Calculated properties

At the r2SCAN+D4 level, monoclinic LiCuNbO4 in #15 shows a formation enthalpy of -2.16 eV atom⁻¹.
According to HSE06, tetragonal MgBeTe2 in #122 has a calculated smallest direct band-gap energy Eg,dir of 2.90 eV.
At the r2SCAN level, hexagonal Y2Ni17 in #194 shows a calculated density of 8.39 g cm⁻³, an energy relative to competing phases of 12 meV/atom, a crystal binding energy relative to isolated atoms of 4.77 eV atom⁻¹ and an electronic DOS g(EF) of 0.98 per eV per atom. Experiment gives it a density of 8.126 g/cm³ (from lattice constants).
According to r2SCAN, tetragonal NiPd3Zn in #107 has a formation enthalpy of -0.25 eV atom⁻¹.
At the r2SCAN level, hexagonal Zr2B in #194 shows a volume per atom of 17.0 Å³ per atom.
At the r2SCAN+rVV10 level, P2O5 in C2 shows a volume per atom of 11.9 Å³ per atom. In the lab, P2O5 (Pnma) shows a volume of 11.69 Å³/atom (diffraction).
At the r2SCAN level, KGaO2 in I-42d shows a formation enthalpy of -2.04 eV atom⁻¹.
At the HSE06 level, tetragonal ZrO2 in #137 shows a net magnetization of 0.00 μB/atom.
According to r2SCAN, monoclinic EuSbO4 in #13 has a volume per atom of 13.2 Å³ per atom.
At the r2SCAN level, monoclinic Zr2Cu in #12 shows a volume per atom of 19.5 Å³ per atom. When Zr2Cu (I4/mmm) is measured, the volume is 19.33 Å³/atom (diffraction).
According to r2SCAN+rVV10, cubic CsHgCl3 in #221 has a volume per atom of 29.5 Å³ per atom. When it is measured, the volume is 32.20 Å³/atom (diffraction).
According to r2SCAN+rVV10, Hg4O2BrF in P1 has a formation enthalpy of -0.64 eV atom⁻¹.
According to r2SCAN+D4, (PCl3)(POCl2F) in P-1 has a net magnetization of 0.00 μB/atom.
At the PBE level, MnCoAs in Pnma shows a formation enthalpy of -0.24 eV atom⁻¹.
At the r2SCAN level, triclinic NiMn2TaO6 in #1 shows a calculated density of 6.87 g cm⁻³, an energy relative to competing phases of 65 meV/atom and a crystal binding energy relative to isolated atoms of 5.81 eV atom⁻¹.
At the r2SCAN level, hexagonal VCrB4 in #191 (no spin) shows a formation enthalpy of -0.50 eV atom⁻¹.
At the PBE level, BPO4 in C2221 shows a volume per atom of 10.8 Å³ per atom. Experimentally, BPO4 (P3121) has a volume of 9.48 Å³/atom (diffraction).
According to r2SCAN+rVV10, CsHgAs in P63/mmc has a calculated density of 6.60 g cm⁻³, an energy relative to competing phases of -15 meV/atom, a crystal binding energy relative to isolated atoms of 1.99 eV atom⁻¹ and an electronic DOS g(EF) of 0.03 per eV per atom.
At the r2SCAN level, hexagonal YNi2Ga in #194 shows a volume per atom of 16.3 Å³ per atom.
At the PBE level, hexagonal ScIr3B4 in #176 shows a volume per atom of 10.9 Å³ per atom. When ScIr3B4 (P63/m) is measured, the volume is 10.69 Å³/atom (diffraction).
According to r2SCAN+rVV10, trigonal SnGe2Br4 in #164 has a calculated density of 4.39 g cm⁻³, an energy relative to competing phases of 45 meV/atom and a crystal binding energy relative to isolated atoms of 3.06 eV atom⁻¹.
According to HSE06, NaBaH3 in Imma has a calculated band gap Eg of 3.42 eV.
At the r2SCAN+rVV10 level, tetragonal Cd2GeSiAs4 in #82 shows a volume per atom of 24.3 Å³ per atom.
At the r2SCAN level, hexagonal UNi2 in #191 (remark: the magnetic order is undecided) shows a maximum local magnetic moment of 0.36 Bohr magnetons, a μ_0M_s of 0.00 T, a Fermi-level spin polarization magnitude of 0.0 % and an E(lowest non-FM order) − E(FM) of -1.5 meV per magnetic atom. As measured, UNi2 (MgZn2 type, P63/mmc) has a saturation moment per atom of 0.04 μB (4.2 K).